DFT results

According to HSE06@PBE, a (010)-oriented monoclinic O4WZn surface (slab thickness = 5.8 Å) has an electron affinity of 3.5 eV.
At the LDA level, a (11-20)-oriented AlGa2InSb4 surface (P3m1) (slab thickness = 11.0 Å) shows an electron affinity of 4.1 eV.
At the PBE0@PBE level, an atomically thin sheet of MoSSe (Pm) (number of layers: 2) (remark: doubtful) shows an electron affinity of 3.6 eV.
At the HSE06@PBE level, a (110)-oriented chalcopyrite AgInS2 surface (I-42d) (slab thickness = 6.2 Å) shows an electron affinity of 4.1 eV.
According to HSE06, an atomically thin sheet of PtS2 (P-3m1) (number of layers: 1) has an electron affinity of 4.4 eV.
According to LAK, the (110) surface of AlSb (F-43m) (10.9 Å film) has an electron affinity of 3.9 eV. When it is measured, the electron affinity is 3.65 eV (single crystal, (110) face, photoelectric threshold minus gap).
According to vdW-DF-cx, the (10-10) surface of wurtzite GaN (P63mc) (5.5 Å film) has an electron affinity of 3.7 eV. Experiment gives it an electron affinity of 4.06 eV ((10-10) face, scanning tunnelling spectroscopy in vacuum).
At the PBE level, a (11-20)-oriented MgS5Zn4 surface (R3m) (slab thickness = 7.8 Å) shows an electron affinity of 3.5 eV.
At the r²SCAN level, a (010)-oriented marcasite-type As2Ru surface (slab thickness = 12.3 Å) shows an electron affinity of 4.8 eV.
According to r²SCAN, a (001)-oriented surface of neighborite (F3MgNa) (slab thickness = 8.0 Å) has an electron affinity of 1.7 eV.
At the PBE0@PBE level, an atomically thin sheet of Ge4STe3 shows an electron affinity of 2.9 eV.
According to rev-vdW-DF2, an atomically thin sheet of As2Se3 (C2/m) (number of layers: 2) has an electron affinity of 4.5 eV.
At the PBE0@PBE level, a (11-20)-oriented CdMgS2 surface (P3m1) (slab thickness = 8.2 Å) shows an electron affinity of 3.2 eV.
According to optB88-vdW, a (010)-oriented AlIn2N5Sc2 surface (Imm2) (slab thickness = 9.1 Å) has an electron affinity of 3.4 eV.
According to LAK, a (11-20)-oriented Si-XII surface (d_slab = 11.8 Å, hydrogen termination) has an electron affinity of 3.7 eV.
At the HSE06+D3(BJ)-ATM level, an atomically thin sheet of OSn (Pmn2_1) (number of layers: 2) shows an electron affinity of 2.9 eV. Experiment gives OSn (P4/nmm) an electron affinity of 3.8 eV (printed film about 4 nm thick, UPS).
According to HSE06@PBE, an atomically thin sheet of S2Zr (P-3m1) (number of layers: 1) has an electron affinity of 4.8 eV.
According to PBE, a sheet of ZnH2O2 has an electron affinity of 1.7 eV.
At the r²SCAN+rVV10 level, an atomically thin sheet of S3SeSn2 (Cm) (number of layers: 3) (remark: doubtful) shows an electron affinity of 5.1 eV.
According to PBEsol, the (11-20) surface of YZnPO (R-3m) (9.6 Å film) has an electron affinity of 3.0 eV.
At the PBEsol level, a (0001)-oriented rh-In2O3 surface (slab thickness = 7.3 Å) shows an electron affinity of 5.1 eV. Measurements on In2O3 (Ia-3) find an electron affinity of 4.5 eV.
According to PBE, a (110)-oriented MgO surface (F-43m) (slab thickness = 6.4 Å) has an electron affinity of 2.6 eV. Experiment gives MgO (Fm-3m) an electron affinity of 1 eV.
According to PBEsol, a (110)-oriented cubic F6K2Si surface (slab thickness = 5.7 Å) has an electron affinity of 1.3 eV.
At the AM05 level, a (100)-oriented InN4Sc3 surface (I4/mmm) (slab thickness = 11.3 Å) shows an electron affinity of 2.5 eV.